Simulation summary

Q: What does PET-MAD-S 1.6 (machine-learned potential) give for YScN₂ (P3m1)?
A: The V/N is 13 Å3/atom.

Task: estimate the PBEsol result for TiSn3S8 (R-3m).
Answer: V/N 22 Å3/atom

Q: What does PBEsol give for InGaNSb (P3m1) (under biaxial strain of -2% in the (0001) plane)?
A: The V/N is 21 Å3/atom.

Task: estimate the SevenNet-0 (machine-learned potential) result for LaAlO₃ (I4/mcm).
Answer: V/N 11 Å3/atom
As measured, LaAlO3 (Pm-3m) has a volume of 11.11 Å³/atom (diffraction).

Q: What does r²SCAN+D3(BJ) give for Mg5ZnO6 (P31m) (at 20 GPa)?
A: The V/N is 10 Å3/atom.

Task: estimate the SevenNet-l3i5 (machine-learned potential) result for Li2FeTe2 (P-4m2) (+0.5% biaxial strain in the (001) plane) (remark: not the ground state).
Answer: V/N 26 Å3/atom

Q: What does PBEsol give for Pb5S2Se2Te (I4mm) (I4mm order with 40% unlike pairs)?
A: The V/N is 29 Å3/atom.

Task: estimate the MACE-MPA-0 (machine-learned potential) result for Re3O4 (R-3m) (at 9 GPa).
Answer: V/N 10 Å3/atom

Task: estimate the PET-OMat-S (machine-learned potential) result for Ti3IrSi4 (Pm) (-3% uniaxial strain along [001]).
Answer: V/N 14 Å3/atom

Q: What does optB88-vdW give for Ru₃NiSi₈ (Cmmm) (at 5 GPa)?
A: The V/N is 14 Å3/atom.

Q: What does PET-OMAD-S (machine-learned potential) give for Cu₆P₃As (R3̄m)?
A: The V/N is 15 Å3/atom.

Task: estimate the revPBE result for ZrS (P4/nmm) (-1.5% biaxial strain in the (001) plane).
Answer: V/N 18 Å3/atom
When unstrained ZrS (P4/nmm) is measured, the volume is 19.88 Å³/atom (diffraction).